compound & space group & case & theory & remark & result & experiment \\
\hline
CsCaCO3F & P-6m2 & on the lattice of CsSrCO3F & DFT (PBEsol) & without LO-TO splitting & highest-frequency Γ mode without LO–TO splitting 1430 cm-1 & - \\
AsBaCoO6 & P312, #149 & - & DFT (r2SCAN) & without LO-TO splitting & highest-frequency Γ mode without LO–TO splitting 717 cm-1 & - \\
CuPdSnZn & I-4m2, #119 & - & DFT (r2SCAN) & - & enthalpy of formation -0.20 eV per atom & - \\
AsGa2InSb2 & Imm2, #44 & uniaxially strained by +4.5% along [001] & N12 & - & calculated E_gap 0.00 eV & - \\
Li3BrICl & Cc & +1.5% biaxial strain in the (100) plane, other dimensions held & DFT (r2SCAN) & without LO-TO splitting & highest-frequency Γ mode without LO–TO splitting 351 cm-1 & - \\
Zn2Sc6O & Fm-3m & - & DFT (r2SCAN) & - & DOS near EF (about ±0.2 eV) 0.863 states/eV per atom & - \\
Bi2O2BrI & P4mm & - & DFT (LDA) & - & enthalpy of formation -1.39 eV per atom & - \\
Zn3Se2Te & P3m1 & - & hybrid DFT (HSE06) & - & average electron effective mass 0.13 m₀ & - \\
Ir2Si3Ti3 & P-62m, #189 & - & DFT (PBEsol) & - & lowest optical phonon frequency at Γ (imaginary shown as negative) 75.94 cm-1; phonon resistivity ρph perpendicular to c at T = 300 K 42.58 uOhm cm; c-axis ρe-ph at 300 K 144.4 uOhm cm; λ 0.693; electron mean free path (EMFP) at 300 K 3.091 nm & - \\
YNiIn & P-62m & - & OFR2 & - & V/N 19.5 Å^3/atom & - \\
CuMnAs & P4/nmm & -3% biaxial strain in the (001) plane & DFT (PBEsol) & not the ground state & relative change in the (001) interplanar spacing 2.389 % & - \\
L12 AgPt3 & - & uniaxially strained by +1% along [110] & LAK & - & V/N 16.7 Å^3/atom & unstrained AgPt3 (Pm-3m): volume 14.83 Å³/atom (diffraction) \\